DFT results

Formula & Symmetry & Case & Theory & Remark & Result & measured \\
\hline
ζ-Nb$_{2}$O$_{5}$ & - & - & PBE+D3(BJ) & - & cell volume per atom 12.1 A^3/atom & volume = 11.91 Å³/atom (diffraction) \\
zinc-blende GaN & F-43m & - & PBEsol & - & heat of formation -0.58 eV/atom & GaN (P63mc): formation enthalpy = -37.7 kcal/mol, or -0.817 eV/atom (N2 equilibrium pressure) \\
NiAs-type IrSn & P6$_{3}$/mmc & under uniaxial strain of +4.5% in the [1-100] direction & PET-OMat-S (machine-learned potential) & - & energy difference ΔE with respect to the unstrained lattice 11.22 meV per atom; applied uniaxial stress (σ > 0 for tension) 4.104 GPa & - \\
CdRhGe3 & I4mm & - & PBEsol & - & cell volume per atom 18.2 A^3/atom & - \\
half-Heusler YNiBi & - & (001) in-plane biaxial strain of -1.5% & r²SCAN+rVV10 & - & computed bandgap 0.26 eV & - \\
GeSi$_{2}$ & P-3m1 & under uniaxial strain of +1.2% in the [1-100] direction & Tersoff (force field) & without LO-TO splitting & highest-frequency Γ mode without LO–TO splitting 517 cm-1 & - \\
antiperovskite Fe$_{3}$NiN & - & - & LDA & - & magnetic moment per atom 1.18 μB per atom & saturation moment per atom = 1.43 μB (powder) \\
BiSbS$_{3}$ & - & sheet, cell parameters taken from BiSbSe$_{3}$ & HSE06 & doubtful & ionization energy 6.57 eV & - \\
Ge$_{4}$SiC$_{3}$ & P3m1 & - & r2SCAN & - & near-Fermi-level density of states (DOS, window half-width ≈ 0.2 eV) 0.165 states/eV per atom & - \\
WCo2Al & Fm-3m & spins alternating (110) planes & PBE & - & cell volume per atom 12.7 A^3/atom & - \\
MgPbSSe & R3m & -2.4% equibiaxial strain in (11-20), other strain components zero & PBE & - & mean NN distance 2.721 angstrom; d$_{min}$(Se–first shell) 2.724 angstrom; maximum distance from Se to its first-shell neighbors 3.004 angstrom & - \\
ordered Zr$_{0.4}$Ti$_{0.6}$N & C2/m & (001) in-plane biaxial strain of +0.75% & LDA & - & near-Fermi-level density of states (DOS, window half-width ≈ 0.2 eV) 0.391 states/eV per atom; energy difference ΔE with respect to the unstrained lattice 2.158 meV per atom; mean in-plane stress (negative in compression) 4.468 GPa & - \\